Task: estimate the r²SCAN result for Cs2PbZnF6 (Fm-3m) (at the lattice parameters of Rb2PbZnF6) (remark: without LO-TO splitting).
Answer: highest optical phonon frequency at Γ 488 cm-1

Q: What does WC give for RuNi3Si8 (Pm-3m) (remark: doubtful: it includes the strain energy of another functional's geometry)?
A: The E_f is -0.43 eV atom⁻¹.

Q: What does SevenNet-l3i5 (machine-learned potential) give for Zr2N2O (I4/mmm) ((001) plane strained biaxially by -0.8%)?
A: The strain-induced change in total energy is 1.126 meV/atom and the half-trace of the in-plane stress tensor (compression negative) is -1.230 GPa.

Q: What does r²SCAN give for Zn4TaNbN6 (C2)?
A: The average distance from the Zn site to its 5 nearest neighbors is 2.229 Å.

Task: estimate the r²SCAN result for Nb2Co (I4/mmm).
Answer: net magnetization 0.43 μB per atom

Q: What does LDA give for Zr2Co2Au (Immm)?
A: The electronic DOS in a window of about ±0.2 eV centered on the Fermi energy is 0.956 states/eV per atom and the maximum site-projected spin moment is 0.000 Bohr magnetons.

Task: estimate the AM05 result for InAl2NP2 (Imm2) (at p = 2 GPa).
Answer: calculated min. direct gap 0.966 eV

Q: What does PET-OMAD-S (machine-learned potential) give for B8P3As4Sb (Pm)?
A: The E_f is -0.08 eV atom⁻¹.

Task: estimate the optB88-vdW result for YTeI (Pmmn).
Answer: atomic volume 38.2 Å^3/atom

Task: estimate the r2SCAN+D3(BJ)-ATM result for Sr6AsN (C2/m) (uniaxially strained by -2% along [100]).
Answer: calculated band-gap energy 0.00 eV

Task: estimate the TPSS result for BaFeRhP2 (I-4m2).
Answer: E_f -0.88 eV atom⁻¹

Q: What does LDA give for GaAlNSb (Cc)?
A: The E_f is -0.40 eV atom⁻¹.

Task: estimate the r²SCAN result for W2Ni (I4/mcm).
Answer: electronic DOS in a window of about ±0.2 eV centered on the Fermi energy 0.966 states/eV per atom

Q: What does r2SCAN+D3(BJ)-ATM+SOC give for CsYZnSe3 (Cmcm)?
A: The calculated band-gap energy is 2.55 eV.
Measurements on it find a band gap of 2.29 eV ((001) face, optical).

Q: What does HISS give for BaRu2BP (I4mm)?
A: The calculated band-gap energy is 0.00 eV.

Task: estimate the PET-MAD-S 1.6 (machine-learned potential) result for Zr2NTe (P6_3/mmc).
Answer: Voigt–Reuss–Hill shear modulus 84.99 GPa, isotropic Young's modulus in the Voigt–Reuss–Hill (VRH) scheme 210.5 GPa, second-order elastic constant C11 236.5 GPa, second-order elastic constant C12 92.26 GPa, second-order elastic constant C13 72.65 GPa and second-order elastic constant C33 258.5 GPa

Task: estimate the GGA-PBEsol result for Hf4CoAl (I422).
Answer: electronic DOS in a window of about ±0.2 eV centered on the Fermi energy 1.000 states/eV per atom, Voigt–Reuss–Hill shear modulus 31.42 GPa, isotropic Young's modulus in the Voigt–Reuss–Hill (VRH) scheme 87.24 GPa, second-order elastic constant C11 180.2 GPa, second-order elastic constant C12 120.3 GPa and second-order elastic constant C13 102.7 GPa

Q: What does r²SCAN give for EuMn2P2 (P-3m1)?
A: The net magnetization is 3.20 μB per atom.

Task: estimate the r²SCAN result for CaRuNiO6 (P312) (at the lattice parameters of BaRuNiO6).
Answer: average nearest-neighbor distance 1.970 Å and average distance from the Ca site to its 6 nearest neighbors 2.591 Å

Q: What does GGA-PBEsol give for K3In2Br5 (I4/mmm) (remark: without LO-TO splitting)?
A: The highest optical phonon frequency at Γ is 135 cm-1.

Q: What does PET-OMAD-S (machine-learned potential) give for In5PAs4 (I-4m2)?
A: The lowest zone-center optical phonon frequency (negative if imaginary) is 43.40 cm-1, the orientation-averaged phonon thermal conductivity at 300 K is 17.21 W/m-K, the lattice thermal conductivity perpendicular to the c axis at 300 K is 19.12 W/m-K and the directionally averaged lattice thermal conductivity at 300 K without isotope scattering is 17.24 W/m-K.
As measured, InAs0.8P0.2 (alloy, F-43m) has a thermal conductivity of 0.15 W/(cm K) (polycrystal, 300 K, melt-grown).

Q: What does r2SCAN-L give for Sn2Si (Imma)?
A: The electronic DOS in a window of about ±0.2 eV centered on the Fermi energy is 0.087 states/eV per atom.

Task: estimate the HSE result for tetragonal MoO2.
Answer: calculated band-gap energy 0.00 eV

Task: estimate the AM05 result for Ta2NbV3Mn6 (Cmmm) (remark: doubtful: it includes the strain energy of another functional's geometry).
Answer: E_f -0.23 eV atom⁻¹

Q: What does r2SCAN+D3(BJ) give for Ca2AuO2Br (R-3m) (-4.5% biaxial strain in the (0001) plane)?
A: The mean electronic dielectric constant ε_∞ is 4.237, the mean long-wavelength refractive index is 2.058 and the Δn (n_e − n_o) is -0.077.

Q: What does GGA-PBEsol give for BaSrZnCd3Al2Si2 (P1)?
A: The bulk modulus B_0 is 58 GPa.

Q: What does vdW-DF3-opt2 give for LaMo2Ge2C (P4/mmm)?
A: The E_f is -0.46 eV atom⁻¹.

Q: What does HSE06+D3 give for TiAs2S6 (R3) ((0001) plane strained biaxially by -0.75%)?
A: The calculated min. direct gap is 2.290 eV, the strain-induced change in total energy is 1.010 meV/atom and the half-trace of the in-plane stress tensor (compression negative) is -0.653 GPa.

Task: estimate the r2SCAN+SOC result for AuZn2Ga (P4/mmm) (remark: doubtful).
Answer: average v_F 9.809 10⁵ m/s

Q: What does HSE give for Sr2BaGa (P4mm)?
A: The bulk modulus B_0 is 16 GPa.

Task: estimate the GGA-PBEsol result for ScTiAg4 (P4/mmm).
Answer: atomic volume 17.2 Å^3/atom

Task: estimate the r²SCAN result for CoNi2Al (R-3m) (on the lattice of CoNi2Cu) (remark: without LO-TO splitting).
Answer: highest optical phonon frequency at Γ 351 cm-1